DFT results

According to PET-MAD-S 1.6 (machine-learned potential), Sc3In2N5 (space group Immm) (remark: without LO-TO splitting) has an ω_max(Γ) of 624 cm-1.
According to r²SCAN, a (10-11)-oriented GeSb2Se2Te2 surface (space group R-3m) (film 10.6 angstroms in thickness) has a surface energy of 0.11 J/m^2.
According to GGA-PBEsol, the (110) surface of TiTaSi4 (space group F222) (8.3 Å film) has a ⟨dNN⟩ of 2.507 Å, a film thickness (nucleus to nucleus) of 7.233 Å and a minimum nearest-neighbour distance of 2.472 Å.
According to GGA-PBEsol, a (010)-oriented Li2VMoO4 surface (space group C2/m) (film 5.5 angstroms in thickness) has a work function Φ of 3.30 eV.
According to GGA-PBE, a neutral vacancy on the niobium sublattice (V_Nb) (site 1 of 2) in TiNb2TaC4 (space group P2/m) (32-atom supercell) has a mean density of states in a window of roughly ±0.4 eV centred on EF of 0.283 states/eV per atom.
According to PBE0@PBE, a (10-10)-oriented Sr2MgH6 surface (space group P-3m1) (film 18.7 angstroms in thickness) has a calculated VBM–CBM gap of 3.15 eV.
According to GGA-PBE, a neutral hydrogen interstitial (H_i) in AlBAsSb (space group R3m) (28-atom supercell) has a total spin magnetic moment of the cell of 1 μ_B and a largest local spin magnetic moment μ_spin of 0.223 μ_B.
At the vdW-DF-cx level, a (010)-oriented Ta2O5 surface (space group Cmmm) (film 13.0 angstroms in thickness) shows an ionisation energy of 5.50 eV.
At the GGA-PBEsol level, Cu2Al3 (space group I4/mmm) shows an average volume per atom of 13.8 Å³/atom.
At the rev-vdW-DF2 level, Cl substituting for Se (next to 3 Pt) in TiPtS2Se2 (space group P3m1) (12.5% Cl) shows a lattice constant a of 3.547 Å, a unit-cell edge length c of 11.23 Å, a ⟨d⟩ from the doped site to its 3 NNs of 2.518 Å and a lattice volume change on a per-atom basis of -2.659 %.
According to MACE-MPA-0 (machine-learned potential), a (010)-oriented TaW surface (space group Cmmm) (film 4.6 angstroms in thickness) has a surface energy of 2.78 J/m^2.
According to DFT-LDA, a freestanding sheet of 2H-WS2 (space group P63/mmc) (layer count 5) has an E_vac − E_CBM of 4.36 eV. Experimentally, WS2 (R3m) has an electron affinity of 3.62 eV (film, 1 layer, inverse photoemission with UPS).
According to HSE06@PBE, a freestanding sheet of In2SeS (space group R3m) (layer count 2) (remark: doubtful) has an E_vac − E_CBM of 4.25 eV.
At the r²SCAN level, Hf2Au (space group I4/mmm) shows a mean density of states in a window of roughly ±0.2 eV centred on EF of 0.309 states/eV per atom and an average vF of 5.480 10⁵ m/s.
At the r²SCAN level, Ta2Te2SeS (space group P3m1) shows a mean density of states in a window of roughly ±0.4 eV centred on EF of 0.532 states/eV per atom.
At the DFT-LDA level, a freestanding sheet of WSTe (space group R3m) (1 monolayer) shows an energy of cleavage of 0.28 J/m^2.